Computed values

## Ga4Al2Sb3P3 in P3m1
PET-OMAD-S (machine-learned potential) results
enthalpy of formation: -0.19 eV/atom

## rhombohedral ordered Ga0.75In0.25N in R3m
vdW-DF-cx results
calculated direct gap Eg,dir: 0.496 eV
lab value: Ga0.75In0.25N (alloy, wurtzite, P63mc): band gap = 2.71 eV (film, spectroscopic ellipsometry)

## tetragonal Li2CdI4 in P-42m, -1.2% biaxial strain in the (001) plane
r2SCAN meta-GGA results
static dielectric constant: 5.6

## monoclinic ordered Hf0.75Ti0.25O2 in C2/m, -2.4% biaxial strain in the (001) plane
r2SCAN+D3(BJ) results
static dielectric constant: 46.7

## W4Si3Ge5 in Imm2, at 10 GPa
r2SCAN meta-GGA results
lowest Γ-point phonon frequency excluding acoustic modes (imaginary reported as negative): 136.2 cm⁻¹

## hexagonal Cs3AgTe in P6_3/m, -0.5% uniaxial strain along [0001]
HSE06 hybrid DFT results
average volume per atom: 50.3 Å3/atom

## rhombohedral Hg3CdSSe3 in R3m
SevenNet-l3i5 (machine-learned potential) results
remark: without LO-TO splitting
maximum zone-center phonon frequency (no LO-TO splitting): 183 cm⁻¹

## orthorhombic IrGaS in Pmn2_1
GAM results
lowest Γ-point phonon frequency excluding acoustic modes (imaginary reported as negative): 89.68 cm⁻¹

## BaAlCuAs2 in I-4m2
HSE06 hybrid DFT results
remark: without LO-TO splitting
maximum zone-center phonon frequency (no LO-TO splitting): 347 cm⁻¹

## tetragonal Cd4Co in I4/m, +0.75% biaxial strain in the (001) plane
r2SCAN meta-GGA results
electronic DOS in a window of about ±0.2 eV centered on the Fermi energy: 0.373 states/eV per atom
strain energy: 0.204 meV atom⁻¹
mean biaxial stress (tension positive): 0.123 GPa

## K2GeCl6 in I4/m
TM results
average volume per atom: 24.8 Å3/atom

## cubic RuIrGa2 in Fm-3m
TM results
electronic DOS in a window of about ±0.2 eV centered on the Fermi energy: 0.309 states/eV per atom